Calculated properties

Task: estimate the GGA-PBEsol result for Li2Ca4ZnCd (R-3m, no. 166).
Answer: D_calc 2.719 g/cm3, mean nearest-neighbour distance 3.229 Å, a-axis length 5.335 Å, c 26.16 Å and average Zn-site bond length (8 nearest neighbors) 3.235 Å

Q: What does HSE give for HfSn3O8 (I-42m, no. 121)?
A: The calculated smallest valence-to-conduction band gap at the same k-point is 3.523 eV.

Q: What does GGA-PBE give for GaAlN2 (R3m, no. 160)?
A: The energy relative to the P-4m2 ordering is 3.982 meV per atom.

Task: estimate the PBE+U result for Li5Cr2Ni5O12 (C2).
Answer: net magnetization 0.54 μ_B/atom

Task: estimate the GGA-PBEsol result for RuCoSi2Sb2 (R3m, no. 160) (biaxially strained by +1% in the (0001) plane).
Answer: a-axis length 4.201 Å, c 20.27 Å, D_calc 7.392 g/cm3, mean nearest-neighbour distance 2.519 Å, distance from cobalt to the closest atom in its first coordination shell 2.477 Å and largest Co–ligand distance in the first coordination shell 2.566 Å

Q: What does GGA-PBEsol give for HfTa2NbC4 (Cm, no. 8) (biaxially strained by -2.25% in the (001) plane)?
A: The D(E) averaged from about 0.2 eV below to about 0.2 eV above EF is 0.301 states/eV per atom, the E(ε) − E(0) is 26.63 meV per atom and the ⟨σ∥⟩ (tension positive) is -17.31 GPa.

Q: What does r²SCAN give for LaYbTi2O6 (P4/mmm, no. 123)?
A: The D(E) averaged from about 0.2 eV below to about 0.2 eV above EF is 0.261 states/eV per atom.

Task: estimate the MACE-MPA-0 (machine-learned potential) result for LiC (Immm) (+1.5% biaxial strain in the (001) plane) (remark: without LO-TO splitting).
Answer: top zone-centre optical mode 1764 cm⁻¹
When unstrained LiC (Immm) is measured, the highest zone-centre phonon is 1872 cm⁻¹ (powder, Raman at room temperature).